Compound & Symmetry & System & Functional & Remark & Result & measured \\
\hline
Au2Ag2Sn3 & Amm2 & - & HSE06 hybrid DFT & - & density of states within about 0.2 eV of the Fermi level 0.297 states/eV per atom & - \\
MnNi$_{7}$ & Fm$\bar{3}$m, cubic & at 8 GPa & PBEsol+SOC & - & density of states within about 0.2 eV of the Fermi level 1.258 states/eV per atom; largest spin moment on one atom 3.077 μB; largest orbital moment on one atom, in size 0.061 μB & - \\
AgFe$_{8}$ & I4/mmm, tetragonal & (001) in-plane biaxial strain of -2.4% & r2SCAN meta-GGA & - & density of states within about 0.2 eV of the Fermi level 0.610 states/eV per atom; spin polarisation near the Fermi level -58.70 %; largest spin moment on one atom 2.736 μB & - \\
MgPt5Pd2 & I4/mmm & - & HSE06 hybrid DFT & - & density of states within about 0.2 eV of the Fermi level 0.572 states/eV per atom & - \\
MnPtSn & F$\bar{4}$3m, cubic & lattice parameters set to UPtSn values & HSE03 & - & density of states within about 0.2 eV of the Fermi level 0.509 states/eV per atom; spin polarisation near the Fermi level -16.00 %; largest spin moment on one atom 4.582 μB & unstrained MnPtSn (cubic half-Heusler, F-43m): ordered moment 3.52 μB (for Mn, 2 K, powder neutron diffraction) \\
Ga$_{4}$MgSr & P6/mmm, hexagonal & - & r2SCAN meta-GGA & - & density of states within about 0.2 eV of the Fermi level 0.421 states/eV per atom & - \\
diindium selenide & C2/m, monoclinic & - & r2SCAN-L & - & density of states within about 0.2 eV of the Fermi level 0.215 states/eV per atom & - \\
Ba2IrCuO6 & I4/m & +2% biaxial strain in the (100) plane & GGA-PBEsol & doubtful: a missing or small moment may come from starting with too little spin, or none & density of states within about 0.2 eV of the Fermi level 1.048 states/eV per atom; largest spin moment on one atom 0.000 μB; energy relative to the unstrained cell 6.037 meV/atom & - \\
Rb2Al2PbSn & P4mm & +4.5% shear strain between [110] and [001] & vdW-DF2 & doubtful & density of states within about 0.2 eV of the Fermi level 0.199 states/eV per atom & - \\
TaNbRuCo3 & R3m & +2.4% biaxial strain in the (11-20) plane & GGA-PBEsol & - & density of states within about 0.2 eV of the Fermi level 1.498 states/eV per atom; spin polarisation near the Fermi level -5.86 %; largest spin moment on one atom 0.459 μB; energy relative to the unstrained cell 18.98 meV/atom; mean in-plane stress, positive in tension 9.514 GPa & - \\
IrCo2NiGa4 & R-3m & - & GGA-PBEsol & - & density of states within about 0.2 eV of the Fermi level 0.491 states/eV per atom; spin polarisation near the Fermi level -26.73 %; shear modulus (Hill average) 62.32 GPa; Young's modulus (Hill average) 169.3 GPa; elastic constant C11 308.6 GPa; elastic constant C12 150.9 GPa & - \\
Al$_{2}$Mo$_{2}$Ti & P4/mbm, tetragonal & (110) in-plane biaxial strain of -3.6% & HSE06 hybrid DFT & - & density of states within about 0.2 eV of the Fermi level 0.185 states/eV per atom; energy relative to the unstrained cell 53.71 meV/atom; mean in-plane stress, positive in tension -16.49 GPa & - \\
tin ditelluride & I4/mcm, tetragonal & - & WC & - & density of states within about 0.2 eV of the Fermi level 0.231 states/eV per atom & - \\
uranium diantimonide & P4/nmm, tetragonal & - & r2SCAN meta-GGA & not the ground state & density of states within about 0.2 eV of the Fermi level 0.654 states/eV per atom; spin polarisation near the Fermi level 44.86 %; largest spin moment on one atom 2.079 μB & ordered moment 1.9 μB (single crystal, for U, elastic neutron scattering) \\
AlSr$_{3}$ & P4/mmm, tetragonal & - & r2SCAN+D3(BJ) & - & density of states within about 0.2 eV of the Fermi level 0.878 states/eV per atom; mean Fermi velocity 3.786 10⁵ m/s & - \\
Hf$_{3}$Ru$_{4}$Zn & R$\bar{3}$m, rhombohedral & (0001) in-plane biaxial strain of +2% & HSE06 hybrid DFT & - & density of states within about 0.2 eV of the Fermi level 0.333 states/eV per atom; energy relative to the unstrained cell 13.85 meV/atom; mean in-plane stress, positive in tension 6.983 GPa & - \\